{"compound": "MgGeSi2O6", "space_group": "R3", "system": "2D sheet, 2L", "method": "LDA", "remark": "doubtful", "IP [eV]": 3.60}
{"compound": "HfIr3", "space_group": "Pm-3m", "system": "neutral missing iridium atom (v_Ir), 32-site supercell", "method": "LDA", "density of states within about 0.4 eV of the Fermi energy [states/eV per atom]": 0.802}
{"compound": "PNbS4", "space_group": "I-4", "system": "(100) facet, 11.3 Å thick film", "method": "revPBE", "remark": "doubtful: it includes the strain energy of another functional's geometry", "surface energy [J/m^2]": -0.30}
{"compound": "ordered PtGe0.5Si0.5", "space_group": "Pm", "system": "aluminum on the silicon site (Al_Si) (next to 2 Ge and 6 Pt), 25% Al substitution", "method": "PBEsol", "density of states within about 0.4 eV of the Fermi energy [states/eV per atom]": 0.246}
{"compound": "ZrTiGe2Si2", "space_group": "C2", "method": "PBEsol", "a-axis length [Å]": 5.019, "length of lattice vector b [Å]": 8.569, "lattice constant c [Å]": 5.080}
{"compound": "marcasite-type ruthenium diphosphide", "system": "neutral missing phosphorus atom (v_P), 24-site supercell", "method": "r2SCAN", "remark": "doubtful", "net spin magnetic moment per cell [μ_B]": 0.406, "largest local spin magnetic moment μ_spin [μ_B]": 0.060}
{"compound": "lithium bismuthate (LiBiO3)", "space_group": "R-3", "experiment": "LiBiO3 (Pccn): band gap 1.63 eV", "method": "LDA", "calculated band gap [eV]": 0.89}
{"compound": "Ta3MoWC5", "space_group": "Imm2", "method": "PBE", "remark": "doubtful: the cell and its end members may not have kept one structure", "excess enthalpy over a mechanical mixture of Immm Ta3Mo2C5 and Immm Ta3W2C5 [meV per atom]": -1.235}
{"compound": "fcc ruthenium", "system": "(111) facet, 6.5 Å thick film", "experiment": "bulk Ru (hexagonal, P63/mmc): band gap 0 eV (a metal, no gap)", "method": "optB88-vdW", "calculated band gap [eV]": 0.00}
{"compound": "InAlSe3", "space_group": "R3c", "method": "PBEsol", "c33 [GPa]": 110.9, "c44 [GPa]": 23.94, "Poisson's ratio νH in the Hill approximation": 0.322, "aggregate compressional wave velocity VP [km s⁻¹]": 4.441, "aggregate shear-wave velocity VS [km s⁻¹]": 2.275, "θD from the mean sound velocity [K]": 268.2}
{"compound": "antimony trisulfide (Sb2S3)", "space_group": "Pnma", "experiment": "band gap 1.7 eV (antimonite)", "method": "HSEsol", "calculated widest band gap in the vicinity of the Fermi level [eV]": 1.663, "calculated highest occupied to lowest unoccupied eigenvalue gap [eV]": 1.663}
{"compound": "Mn3Sn", "space_group": "P63/mmc", "system": "(0001) facet, 4.3 Å thick film", "method": "PBE", "surface energy [J/m^2]": 1.39}
{"compound": "tetragonal perovskite strontium zirconate", "experiment": "SrZrO3 (Pnma): volume 13.79 Å³/atom (diffraction)", "method": "PBE", "cell volume per atom [Å³ per atom]": 14.2}
{"compound": "Ge4S2TeSe", "space_group": "Cm", "method": "LDA", "remark": "doubtful: it includes the strain energy of another functional's geometry", "enthalpy of formation [eV atom⁻¹]": -0.21}
{"compound": "ordered GaP0.8As0.2", "space_group": "R3m", "system": "(11-20) facet, 7.9 Å thick film", "method": "PBE", "IP [eV]": 5.29}
{"compound": "HfZrMo2Si2", "space_group": "Pmc21", "method": "rev-vdW-DF2+U", "density of states within about 0.4 eV of the Fermi energy [states/eV per atom]": 0.413}
{"compound": "La2GaAl2As", "space_group": "Imm2", "system": "neutral antisite lanthanum on the gallium sublattice (La_Ga), 30-site supercell", "method": "PBEsol", "mean radial displacement of the defect's first coordination shell (positive outward) [Å]": -0.041, "maximum host-atom displacement [Å]": 0.448}
{"compound": "δ-TiH2", "space_group": "Fm-3m", "system": "(111) surface, 17.9 Å film", "method": "MACE-MPA-0 (machine-learned potential)", "surface energy [J/m^2]": 1.42}
{"compound": "TaWN2", "space_group": "Pmm2", "method": "PW91", "density of states within about 0.4 eV of the Fermi energy [states/eV per atom]": 0.378}
{"compound": "InGa5As2Sb4", "space_group": "P3m1", "system": "neutral As vacancy (next to 1 Ga and 3 In), 36-atom cell, from the pure elements", "method": "r2SCAN", "remark": "doubtful", "ΔEf [eV]": 2.69}
{"compound": "MnCrAl2O4Cl4", "space_group": "Fmm2", "system": "2D sheet, thickness 1 layer", "method": "vdW-DF-cx", "remark": "doubtful", "IP [eV]": 6.12}
{"compound": "2H-silicon carbide", "system": "(10-10) facet, 13.3 Å thick hydrogen-passivated film", "experiment": "bulk SiC (3C, F-43m): smallest direct gap 6.0 eV (298 K)", "method": "HSE06@PBE", "calculated smallest direct gap [eV]": 3.975}
{"compound": "TaVSb2O10", "space_group": "Cm", "method": "PBE0", "remark": "doubtful: it includes the strain energy of another functional's geometry", "excess enthalpy over a mechanical mixture of Pm TaSbO5 and Pm VSbO5 [meV per atom]": -4.334}
{"compound": "Mn2ZnS3", "space_group": "Immm", "method": "PET-OMat-S (machine-learned potential)", "remark": "not the ground state", "enthalpy of formation [eV atom⁻¹]": -0.51}